| Formula | Symmetry | Case | observed | Functional | Volume [Å³/atom] |
|---|---|---|---|---|---|
| tetragonal LaNiAs₂ | I4̄m2 | - | - | DFT-r2SCAN | 20.5 |
| hexagonal Zr₂VRe₃ | P6₃/mmc | - | - | DFT-r2SCAN | 17.1 |
| monoclinic ZnBeSi₂N₄ | Pc | - | - | r2SCAN+rVV10 | 9.2 |
| hexagonal HfBeSi | P6₃/mmc | - | - | DFT-r2SCAN | 14.0 |
| tetragonal LiIrSn₄ | I4/mcm | - | volume = 20.21 Å³/atom (diffraction) | DFT-r2SCAN | 20.8 |
| monoclinic Ta₁₁IrSi₂₄ | C2 | - | - | DFT-r2SCAN | 14.3 |
| hexagonal Ta₂₄Al₆C₁₈Cl | P6̄2m | no spin | - | DFT-r2SCAN | 12.8 |
| Ba16WTe7O40 | P-1 | - | - | r2SCANh | 15.8 |
| monoclinic CoMnSb₂O₆ | C2/c | - | - | r2SCAN+U | 12.1 |
| Sn4OF6 | P212121 | - | - | DFT-HSE06 | 21.2 |
| collinsite (Ca₂Mg(PO₄)₂·2H₂O) | - | - | volume = 9.77 Å³/atom (diffraction) | DFT-r2SCAN | 9.7 |
| tetragonal PrZnSbO | P4/nmm | - | - | DFT-HSE06 | 21.2 |
| beta-uranium disilicide | P6/mmm | - | volume = 20.08 Å³/atom (diffraction) | DFT-r2SCAN | 18.6 |
| rhombohedral uranium nitride (UN) | R3̄m | - | UN (Fm-3m): volume = 14.62 Å³/atom (diffraction) | DFT-r2SCAN | 14.8 |
| Ca3Al2O6 | R-3 | - | Ca3Al2O6 (Pm-3m): volume = 13.43 Å³/atom (diffraction) | DFT-r2SCAN | 13.6 |
| 2H-MoSe2 | P63/mmc | - | - | rev-vdW-DF2 | 20.5 |